vdW-DF-C09 predicts that CaGeK₂O₄ (space group I-4, tetragonal) has an enthalpy of formation of -2.23 eV/atom.
r2SCAN+D3(BJ)-ATM predicts that Fr3OI (space group P63/mmc) has a one-third of the trace of the high-frequency dielectric tensor of 3.501 and a n_avg (long-wavelength limit, mean over directions) of 1.871.
WC predicts that Ba₂BiLaO₆ (space group C2/m, monoclinic) has a calculated energy gap of 2.40 eV. In the lab, it shows an optical gap of 1.77 eV (monoclinic double perovskite, powder, diffuse reflectance).
r2SCAN meta-GGA predicts that CdHgPb₂S₃Se (space group Pm, monoclinic) (remark: doubtful) has a directionally averaged hole effective mass (harmonic mean) of 0.808 m_0.
BEEF-vdW predicts that NSc₂ (space group P6₃mc, hexagonal) has an enthalpy of formation of -1.23 eV/atom.
TM predicts that Ag₂Hf (space group P4/nmm, tetragonal) (remark: doubtful) has a DOS near EF (about ±0.2 eV) of 0.352 states/eV per atom.
GGA-PBEsol predicts that GaBAsSb (space group I212121) has an average volume per atom of 20.0 Å³/atom.
optB88-vdW gives SSeSn₂Te₂ (space group Pm, monoclinic) a calculated energy gap of 0.00 eV.
r2SCAN meta-GGA gives ZnSnO3 (space group C2/m) an average volume per atom of 12.2 Å³/atom.
r2SCAN meta-GGA gives GeIn₂O₆Zn (space group R-3, rhombohedral) (remark: doubtful) a c-axis component of the lattice thermal conductivity tensor at 300 K of 3.601 W/m-K.
r2SCAN meta-GGA predicts that rock salt NZr (-3% biaxial strain in the (111) plane) has an average volume per atom of 11.6 Å³/atom. Experimentally, unstrained NZr (Fm-3m) has a volume of 11.99 Å³/atom (diffraction).
GGA-PBEsol gives CaGe₂MgPt (space group I-4m2, tetragonal) a DOS near EF (about ±0.2 eV) of 0.304 states/eV per atom, a G_VRH of 44.92 GPa, an aggregate Young's modulus Y (VRH) of 114.6 GPa, an elastic tensor component C11 of 131.0 GPa, an elastic tensor component C12 of 47.49 GPa and an elastic tensor component C13 of 61.37 GPa.